{"formula": "2H-carborundum", "sg": "P6₃mc", "case": "-2.25% [112̄0] uniaxial strain, lateral dimensions fixed", "xc": "GW (G₀W₀@PBEsol)", "theoretical direct gap Eg,dir [eV]": 5.085, "experimental value": "unstrained SiC (3C, F-43m): smallest direct gap = 6.0 eV (298 K)"}
{"formula": "In₂GaAlO₆", "sg": "Cm", "xc": "HSE06@PBE", "theoretical direct gap Eg,dir [eV]": 3.287}
{"formula": "KBr", "sg": "Fm-3m", "case": "on the lattice of KCl", "xc": "HSE06@PBE", "theoretical direct gap Eg,dir [eV]": 6.030, "experimental value": "unstrained KBr (rock salt, Fm-3m): band gap = 7.4 eV (mostly low-temperature values)"}
{"formula": "HfZrO₄ (hafnium zirconate)", "sg": "Pc", "case": "biaxial ε∥ = +0.5%, (010) plane", "xc": "DFT (LDA)", "theoretical direct gap Eg,dir [eV]": 3.753}
{"formula": "MoSSe", "sg": "P6̄m2", "case": "+1% axial strain in the [0001] direction", "xc": "PBE0@PBE", "theoretical direct gap Eg,dir [eV]": 2.186}
{"formula": "delafossite ScCuO₂", "sg": "R3̄m", "case": "-1.2% axial strain in the [0001] direction", "xc": "MS2", "theoretical direct gap Eg,dir [eV]": 2.225, "experimental value": "unstrained ScCuO2 (3-layer polytype, R-3m): optical gap = 3.88 eV (powder, UV-vis absorption spectra)"}
{"formula": "PbCl₂ (lead dichloride)", "sg": "Fm3̄m", "case": "+1.5% axial strain in the [110] direction", "xc": "DFT-HSE06", "theoretical direct gap Eg,dir [eV]": 5.184, "experimental value": "unstrained PbCl2 (orthorhombic, Pnma): band gap = 4.86 eV (5 K, from n=1 and n=2 excitons, assumed hydrogenic, exciton series)"}
{"formula": "LaYAl₂O₆", "sg": "R32", "xc": "DFT-r2SCAN", "theoretical direct gap Eg,dir [eV]": 5.108}
{"formula": "BaPbZr₂O₆", "sg": "P4/mmm", "xc": "PBE0@PBE", "theoretical direct gap Eg,dir [eV]": 5.636}
{"formula": "ScGaN₂", "sg": "P4̄m2", "xc": "GW (G₀W₀@PBE)", "theoretical direct gap Eg,dir [eV]": 3.761}
{"formula": "Y₂AlN₃", "sg": "P3̄m1", "xc": "LAK", "theoretical direct gap Eg,dir [eV]": 2.155}
{"formula": "Ta₂O₅ (tantalum(V) oxide)", "sg": "Cmmm", "case": "biaxial ε∥ = +2%, (100) plane", "xc": "GW (G₀W₀@PBE)", "theoretical direct gap Eg,dir [eV]": 3.788, "experimental value": "unstrained Ta2O5 (Amm2): band gap = 4.0 eV (powder, diffuse reflectance)"}
{"formula": "ilmenite CdSnO3", "sg": "R-3", "case": "+0.8% uniaxial strain along [0001]", "xc": "DFT-PBEsol", "theoretical direct gap Eg,dir [eV]": 1.142, "experimental value": "unstrained CdSnO3 (ilmenite, R-3): band gap = 3.07 eV"}
{"formula": "hexagonal tungstic oxide", "sg": "P6/mmm", "xc": "DFT-PBE", "theoretical direct gap Eg,dir [eV]": 1.356, "experimental value": "WO3 (P21/c): smallest direct gap = 3.5 eV (direct optical gap, photoelectrochemical)"}
{"formula": "ScYTa2O8", "sg": "C2", "xc": "PBE0+D3(BJ)", "theoretical direct gap Eg,dir [eV]": 6.365}
{"formula": "WMoS₂Se₂", "case": "2D sheet", "xc": "DFT-HSE06", "theoretical direct gap Eg,dir [eV]": 2.186}
{"formula": "NaBiS₂ (sodium bismuth disulfide)", "sg": "R3̄m", "xc": "MS2", "theoretical direct gap Eg,dir [eV]": 1.792, "experimental value": "NaBiS2 (alloy, Fm-3m): band gap = 1.4 eV (nanostructure, optical absorption)"}
{"formula": "Al₅P₄As", "sg": "R3m", "xc": "DFT-r2SCAN", "theoretical direct gap Eg,dir [eV]": 2.680}
{"formula": "NaCl-type barium monosulfide", "xc": "GW (G₀W₀@PBE)", "theoretical direct gap Eg,dir [eV]": 3.703, "experimental value": "smallest direct gap = 3.94 eV (NaCl type, single crystal, 2 K, direct gap at X point)"}
{"formula": "chalcopyrite beryllium silicon nitride", "case": "+1.6% axial strain in the [001] direction", "xc": "HSE06@PBE", "theoretical direct gap Eg,dir [eV]": 4.984}
{"formula": "BaSnTi₂O₆", "sg": "P4/mmm", "xc": "DFT-PBE", "theoretical direct gap Eg,dir [eV]": 1.546}
{"formula": "rhombohedral bismuth iron oxide", "sg": "R3c", "xc": "DFT-HSE06", "theoretical direct gap Eg,dir [eV]": 3.502, "highest spin moment of any atom [μB]": 3.911, "experimental value": "ordered moment = 3.75 μB (R3c, for Fe)"}
{"formula": "CaZrO₃ (calcium zirconium trioxide)", "sg": "P3m1", "xc": "GLLB-SC", "theoretical direct gap Eg,dir [eV]": 6.570}
{"formula": "MoSTe", "sg": "R3m", "xc": "r²SCAN+rVV10", "theoretical direct gap Eg,dir [eV]": 1.427}